First-principles data

| Compound | Symmetry | Case | Functional | Computed electronic band gap [eV] | observed |
|---|---|---|---|---|---|
| Au4Cu2Zn3 | C2/m | (010) surface, 5.7 Å film | DFT-LDA | 0.00 | - |
| HfV2Ga4 | I4/mmm, no. 139 | (1 0 1) surface plane, 16.0 Å film | HSEsol | 0.00 | bulk HfV2Ga4 (I4/mmm): band gap = 0 eV (a metal, no gap) |
| CaF2 | Fm-3m | - | HSE06 hybrid DFT | 9.31 | band gap = 12.0 eV (approximate value) |
| InBiS2 | Cm | - | RS-DDH | 0.96 | - |
| Ti5Rh4Pt | P4/mmm, no. 123 | (1 1 0) surface plane, 6.1 Å film | HSE06 hybrid DFT | 0.00 | - |
| Hf3S3Se2Te | R3, no. 146 | - | HSEsol | 0.98 | - |
| GaSBr | Pmn21, no. 31 | two-dimensional (2D) nanosheet, 3 layers | HSE06+D3 | 3.46 | - |
| Hf6PtSe2 | P-62m | (10-10) surface, 12.8 Å film | HISS | 0.00 | - |